Computed values

compound	space group	method	calculated band-gap energy [eV]	lab value
AsNb	#109	HSE12	0.00	band gap 0 eV (metallic, no gap)